Computed values

- CaCdPCl [Pmm2], S substituting for Cl, 25% S: RPBE+D3 (remark: doubtful) net spin magnetization integrated over the cell 0.001 μ_B, largest on-site spin moment 0.000 μ_B
- LiInO(110) surface [P4/mmm, tetragonal], 6.4 Å slab: PBE average nearest-neighbour interatomic distance 2.130 Å, slab thickness between the outermost nuclei 4.676 Å, minimum nearest-neighbour distance 1.959 Å
- CsI3(001) surface [Pnma, orthorhombic], 15.1 Å slab: HSE06@PBE electron affinity χ 3.82 eV
- ZrGeTe4(110) surface [Cmc21, orthorhombic], 3.8 Å slab: PBE electron affinity χ 3.86 eV
- In2AsSb(11-20) surface [P3m1, trigonal], 4.4 Å slab: PBEsol electron affinity χ 3.66 eV
- GdH3O3 [P63/m, hexagonal]: r2SCAN largest on-site spin moment 6.763 μ_B
- Zn2SSe [R3m]: HSE06@PBE computed minimum direct band gap 2.382 eV
- GaAlAs2 [Cm], neutral Al-on-Ga antisite (site 2 of 4), 32-atom cell, from the pure elements: PBE (remark: doubtful: it includes the strain energy of another functional's geometry) defect formation energy -0.30 eV
- Sn2PtS4Se2, Sb substituting for Se in a sheet, 1 in 6: PBEsol largest on-site spin moment 0.130 μ_B
- VLi6Br2Cl6 [Fm-3m, cubic]: r2SCAN CBM effective mass 1.55 m_e
- Sn2TiS6 [P-3m1, trigonal], Sb_Sn center, substituted fraction x = 1/8: r²SCAN+D3(BJ) a-axis length 3.585 Å, c 17.62 Å, average distance from the dopant site to its 6 nearest neighbors 2.590 Å, per-atom volume change ΔV/V0 0.214 %
- rocksalt AgBr, S_Br center, substituted fraction x = 1/16: MACE-MPA-0 (machine-learned potential) substitution energy E_sub 0.96 eV
- Ge3Sn3Si2 [Cm, monoclinic]: PBE calculated density 4.521 g/cm3, average nearest-neighbour interatomic distance 2.525 Å, a-axis length 10.55 Å, unit cell dimension b 4.259 Å, c 10.30 Å, β angle of the conventional unit cell 90.04 deg
- Cd2PI [R3m, rhombohedral]: PBEsol average volume per atom 30.9 Å3/atom
- Al2ScIn3N6 [P31m, trigonal], Hg_In center, substituted fraction x = 1/9: AM05 (remark: doubtful: the moment doesn't fit the electron count, so bands are partly filled on this k-mesh) net spin magnetization integrated over the cell 0.856 μ_B, largest on-site spin moment 0.144 μ_B
- Al2YLaO6 [R32, rhombohedral]: PBE heat of formation -3.26 eV/atom
- Al3GaO6 [R3, rhombohedral], Sn_Al center (site 2 of 3), Sn doping level: 16.7%: PBEsol a-axis length 4.955 Å, c 13.26 Å, average distance from the dopant site to its 6 nearest neighbors 2.209 Å, per-atom volume change ΔV/V0 6.278 %
- Mo2SeTe3 [Pmm2, orthorhombic], Sb_Te center (site 1 of 3), substituted fraction x = 1/12: LDA computed widest DOS gap near the Fermi level EF 0.349 eV, computed gap between the highest occupied and lowest unoccupied levels 0.000 eV
- Nb3Ta3Hf2C8 [P1, triclinic], neutral Hf_Nb center (site 1 of 3), supercell size: 32 atoms, reference: pure elements: r2SCAN defect formation energy -0.92 eV
- L12 FePd3(111) surface, 11.0 Å slab: LDA WF 5.41 eV
- B6N3AsP2 [Cm, monoclinic]: optB88-vdW electronic density of states near the Fermi level (within about 0.4 eV) 0.026 states/eV per atom
- MgCd4Te5 [Imm2], (100) surface, 7.0 Å film: MACE-MPA-0 (machine-learned potential) surface energy σ 0.20 J/m^2
- TaNbP2 [Pc], (010) surface, 9.4 Å film: MACE-MPA-0 (machine-learned potential) surface energy σ 1.99 J/m^2
- face-centered cubic Pd(001) surface, 13.6 Å slab: MEAM (force field) surface energy σ 1.73 J/m^2 [observed: Pd (fcc, Fm-3m): mean surface energy = 2.1 J/m²]
- AuCu2Sc3Si3 [Amm2, orthorhombic]: PBE electronic density of states near the Fermi level (within about 0.4 eV) 0.259 states/eV per atom, ΔE_mix vs. P31m ScCuSi and P31m ScAuSi -4.830 meV per atom
- B19 PtMo(001) surface, 9.8 Å slab: LDA surface energy σ 2.65 J/m^2
- ZnHg4Te5 [I-4m2, tetragonal]: MACE-MPA-0+D3(BJ) (machine-learned potential) minimum optical phonon frequency ω_min at the Γ point (imaginary modes negative) 18.00 1/cm
- ZrLi2TeO6 [R3, rhombohedral], Pb_Li center (site 2 of 2), Pb doping level: 25%: WC computed widest DOS gap near the Fermi level EF 1.195 eV, computed gap between the highest occupied and lowest unoccupied levels 0.000 eV [observed: undoped ZrLi2TeO6 (R3): optical gap = 4.06 eV (at an unstated temperature)]
- L12 Ni3Cu(111) surface, 10.1 Å slab: PBE (remark: doubtful) electronic density of states near the Fermi level (within about 0.2 eV) 1.291 states/eV per atom, spin polarization near EF -61.03 %
- Ta2YLaO8 [C2, monoclinic]: PBEsol a-axis length 7.052 Å, unit cell dimension b 11.13 Å, c 5.087 Å
- ZrS2 [P21/c, monoclinic]: PBE0@PBE computed energy band gap 2.20 eV [observed: ZrS2 (1T, P-3m1): band gap = 1.68 eV]
- antiferroelectric orthorhombic HfPbO3, neutral Va_Pb center (8-fold site), 40-atom simulation cell: HSE06 (remark: doubtful) net spin magnetization integrated over the cell 0.499 μ_B, largest on-site spin moment 0.089 μ_B